B3LYP run on Gd-211 (BaGd2CuO5) finished: calculated smallest direct gap = 3.67 eV
LAK run on Ti3AlC2 (No. 194) finished: volume = 13 Å³ per atom
DFT-PBE run on L12 NbRh3 finished: cell length a = 3.892 Å; vs expt.: a = 3.865 Å (diffraction)
vdW-DF2 run on Cs2CuCl4 (No. 62) finished: calculated bandgap energy = 0.3 eV
r2SCAN+D3 run on RhSb3 (No. 204) finished: cell length a = 9.262 Å; vs expt.: a = 9.232 Å (CoAs3 type)
DFT-r2SCAN run on ZrIrSn (No. 190) finished: volume = 19 Å³ per atom; vs expt.: ZrIrSn (P-62m): volume 18.88 Å³/atom (diffraction)
DFT-PBE run on cattierite (CoS2) finished: cell length a = 5.508 Å; vs expt.: a = 5.535 Å
BLYP run on gamma-Ge3N4 (Fd-3m) finished: volume = 11 Å³ per atom
PBE+D3 run on TlAsS2 (No. 14) (remark: D3 may have made this false) finished: cell length a = 6.209 Å, b lattice parameter = 11.404 Å, c-axis lattice parameter = 12.549 Å, β = 104.63 degrees
PET-OMATPES (a learned potential that was trained on r2SCAN), at its own relaxed structure and not DFT's run on A15 Zr3Au (No. 223) finished: volume = 21 Å³ per atom; vs expt.: volume 20.64 Å³/atom (diffraction)
HSE06+D3 run on stannite-type Cu2ZnSnSe4 finished: calculated smallest direct gap = 0.80 eV; vs expt.: Cu2ZnSnSe4 (I-4): band gap 1.0 eV (direct)
DFT-PBEsol run on 1T-SnSe2 (No. 164) finished: volume = 26 Å³ per atom; vs expt.: volume 25.74 Å³/atom (diffraction)
DFT (LDA) run on rhombohedral BiFeO3 (No. 161) finished: single-crystal elastic constant C33 = 150 GPa, single-crystal elastic constant C44 = 40.3 GPa, single-crystal elastic constant C66 = 42.6 GPa; vs expt.: C44 40 GPa (by acoustic pump-probe spectroscopy, on a single crystal)
SCAN run on α-NbO2 (No. 88) finished: enthalpy of formation = -2.8 eV/atom; vs expt.: formation enthalpy -187.8 kcal/mol (deformed rutile, 298.15 K, third-law analysis of data at 1100-1300 K, equilibrium with Nb)
HSE06+D3 run on cementite (Fe3C) finished: cell length a = 5.230 Å, b lattice parameter = 6.392 Å, c-axis lattice parameter = 4.699 Å; vs expt.: a = 5.09 Å (oP16, on the paper's own axes)
OFR2 run on khatyrkite (CuAl2) finished: rigidity modulus μ of the isotropic aggregate = 40.9 GPa, isotropic modulus of elasticity E = 109 GPa, effective isotropic Poisson ratio = 0.335, single-crystal elastic constant C11 = 191 GPa, single-crystal elastic constant C12 = 72.0 GPa, single-crystal elastic constant C13 = 63.5 GPa; vs expt.: shear modulus 41.4 GPa (4.2 K, ultrasonic pulse-echo), Young's modulus 110 GPa, Poisson's ratio 0.34 (4.2 K, ultrasonic pulse-echo)
r2SCAN+D4 run on BaHgSe2 (No. 26) finished: volume = 31 Å³ per atom; vs expt.: volume 30.76 Å³/atom (153 K, diffraction)
DFT-HSE06 run on ScCu2 (I4/mmm) finished: enthalpy of formation = -0.3 eV/atom
revTPSS run on HoB2 (P6/mmm) finished: enthalpy of formation = -0.7 eV/atom
PBE0 run on cubic AlN (No. 216) finished: calculated smallest direct gap = 6.31 eV; vs expt.: AlN (F-43m): smallest direct gap 5.93 eV (film, spectroscopic ellipsometry)
DFT-PBE run on Nb4AlC3 MAX phase finished: single-crystal elastic constant C33 = 345 GPa, single-crystal elastic constant C44 = 160 GPa, single-crystal elastic constant C66 = 151 GPa
LAK run on perovskite KNiF3 (Pm-3m) finished: cell length a = 4.020 Å; vs expt.: a = 4.013 Å (perovskite, cubic or pseudocubic cell)
QSGW with the vertex run on cubic perovskite CsSnCl3, r2SCAN+rVV10 optimized structure finished: calculated smallest direct gap = 2.27 eV; vs expt.: optical gap 2.83 eV (at room temperature, by diffuse reflectance, on a powder)
r2SCANh run on Cs2TlAgBr6 (Fm-3m) finished: enthalpy of formation = -1.2 eV/atom